When NaSrSb in Pnma is calculated with r2SCAN+rVV10, the density is 4.08 g/cm³, the energy above competing phases is 7 meV/atom and the cohesive energy is 2.98 eV/atom.
When AuSiP in No. 198 is calculated with HSE06 hybrid DFT, the calculated band gap is 1.43 eV.
When Mn3GeC in No. 140 is calculated with r2SCAN meta-GGA, the volume is 11.6 Å³ per atom. In experiments on Mn3GeC (I4/mcm), the volume is 11.68 Å³/atom (diffraction).
When Hg2CdSe2Cl2 in No. 1 (NM calculation) is calculated with DFT (PBE), the formation energy is -0.60 eV per atom.